Calculated properties

* SrSnSe2 (space group Cm, monoclinic): DFT (PBEsol) (remark: without LO-TO splitting) highest-frequency Γ mode without LO–TO splitting 167 cm-1
* ScZn3InO6 (space group R3m, rhombohedral), under 2 GPa pressure: HSE12s+SOC calculated minimum direct band gap 3.488 eV
* Ba2AgCuP2 (space group P-6m2, hexagonal): r2SCAN+rVV10 density of electronic states g(E) within roughly 0.2 eV on either side of the Fermi level 0.054 states/eV per atom
* Cu5Ge (space group C2/m, monoclinic): hybrid DFT (HSE06) density of electronic states g(E) within roughly 0.2 eV on either side of the Fermi level 0.216 states/eV per atom
* CaFeOS (space group Cmc2_1, orthorhombic): r2SCAN+rVV10 average electron effective mass 1.06 m₀
* B2Al4P5As (space group P3m1, trigonal), biaxial ε∥ = -0.75%, (0001) plane: DFT (r2SCAN) V/N 17.8 A^3/atom
* VTaCB (space group P-6m2, hexagonal): BEEF-vdW V/N 12.7 A^3/atom
* Ga4NPSbAs (space group I-4): DFT (PBEsol) K0 85 GPa
* Cs2TeO4 (space group I4/mmm, tetragonal): PET-OMat-S (machine-learned potential) single-crystal elastic constant C44 32.22 GPa, isotropic Poisson ratio (VRH) 0.177, longitudinal acoustic velocity (polycrystalline average) 4.121 km s⁻¹, polycrystalline transverse sound velocity 2.581 km s⁻¹, elastic Debye temperature θD 315.8 K
* α-AgGaO2, under uniaxial strain of +2% in the [11-20] direction, other dimensions fixed: GW (G0W0 from HSE06) calculated Eg 2.36 eV; vs experiment: unstrained AgGaO2 (3-layer polytype, R-3m): band gap = 2.5 eV (powder, diffuse reflectance)
* TiTaP (space group Pmmn, orthorhombic): DFT (PBEsol) longitudinal acoustic velocity (polycrystalline average) 5.643 km s⁻¹, polycrystalline transverse sound velocity 3.008 km s⁻¹, elastic Debye temperature θD 402.5 K
* MgMnCr4Se8 (space group F-43m, cubic): hybrid DFT (HSE06) hole eff. mass (directional harmonic avg.) 0.508 m₀, largest on-site spin moment 4.512 Bohr magnetons
* Ca3N2 (space group P-3m1, trigonal), biaxial ε∥ = +2.4%, (10-10) plane: AM05 calculated minimum direct band gap 1.828 eV; vs experiment: unstrained Ca3N2 (α, anti-bixbyite, Ia-3): band gap = 1.55 eV
* Al2B4N5P (space group R3): DFT (r2SCAN) elastic Debye temperature θD 1065 K
* Ba2Sc2O5 (space group P4/mmm, tetragonal), under 3 GPa pressure: hybrid DFT (HSE06) volume strain εV -2.463 %
* Y2RuFeZn (space group Imm2): PET-OMat-S (machine-learned potential) wavenumber of the lowest-lying optical phonon at the Brillouin zone centre (negative if imaginary) 108.6 cm-1
* HfSiGe2O8 (space group Cmmm): DFT (LDA) formation energy -2.65 eV atom⁻¹
* WO3 (space group Pm-3m), +2.25% shear strain between [001] and [110]: DFT (LDA) wavenumber of the lowest-lying optical phonon at the Brillouin zone centre (negative if imaginary) -247.8 cm-1
* LaLuSbTe (space group R3m, rhombohedral): MACE-MPA-0 (machine-learned potential) V/N 31.1 A^3/atom
* Co2CrS4 (space group P-42m, tetragonal): DFT (LDA) (remark: doubtful: it relaxed to a cell whose proportions differ from the given one's by over 8%) V/N 17.0 A^3/atom
* Mg3Hf3NiPd5 (space group Cmm2, orthorhombic): SevenNet-l3i5 (machine-learned potential) polycrystalline transverse sound velocity 1.502 km s⁻¹, elastic Debye temperature θD 193.4 K
* Mg3La2 (space group C2/m): DFT (r2SCAN) (remark: doubtful: the cells may differ in a second way, such as a distortion that only some of them made, so their differences needn't come from the stated change) density of electronic states g(E) within roughly 0.4 eV on either side of the Fermi level 0.849 states/eV per atom
* LaFe2Ge (space group R-3m): DFT (r2SCAN) density of electronic states g(E) within roughly 0.4 eV on either side of the Fermi level 0.783 states/eV per atom, spin polarization ratio near the Fermi energy -27.53 %, maximum zone-centre phonon frequency ω_max of the modelled cell 284.0 cm-1, largest on-site spin moment 2.405 Bohr magnetons
* RuRhAu2 (space group I-4m2, tetragonal): OFR2 density of electronic states g(E) within roughly 0.2 eV on either side of the Fermi level 1.416 states/eV per atom, Fermi velocity averaged over the Fermi surface 2.255 10⁵ m/s
* YPdZnGe2 (space group I-4m2, tetragonal): DFT (PBEsol) density of electronic states g(E) within roughly 0.2 eV on either side of the Fermi level 0.202 states/eV per atom, polycrystalline shear modulus in the Voigt-Reuss-Hill approximation 52.36 GPa, Young's modulus E in the Hill approximation 135.8 GPa, single-crystal elastic constant C11 172.5 GPa, single-crystal elastic constant C12 65.66 GPa, single-crystal elastic constant C13 84.82 GPa
* Zr2ZnAgIn2 (space group P-6m2, hexagonal): SG4 density of electronic states g(E) within roughly 0.4 eV on either side of the Fermi level 0.555 states/eV per atom
* Ag3Au3H4F2 (space group Cm, monoclinic): PET-MAD-S 1.6 (machine-learned potential) wavenumber of the lowest-lying optical phonon at the Brillouin zone centre (negative if imaginary) 11.92 cm-1
* AgLaYAl (space group F-43m, cubic): LAK V/N 27.6 A^3/atom
* AlGa5Te6 (space group Cm, monoclinic): DFT (LDA) average electron effective mass 0.13 m₀
* Hf2TaRu (space group P4/mmm, tetragonal): DFT (r2SCAN) density of electronic states g(E) within roughly 0.2 eV on either side of the Fermi level 0.845 states/eV per atom, Fermi velocity averaged over the Fermi surface 4.430 10⁵ m/s, ħω_p (directional average) 5.415 eV, basal-plane Drude plasma energy ħω_p 6.062 eV, Drude ħω_p (c-axis component) 3.804 eV, orientationally averaged ρλ figure of merit 8.538 10⁻¹⁶ Ω m²
* ScPd2ZnGa2 (space group P-3m1, trigonal): DFT (r2SCAN) formation energy -0.65 eV atom⁻¹
* SO3 (space group P2_1/c, monoclinic): GW (G0W0 from HSE06) calculated Eg 9.68 eV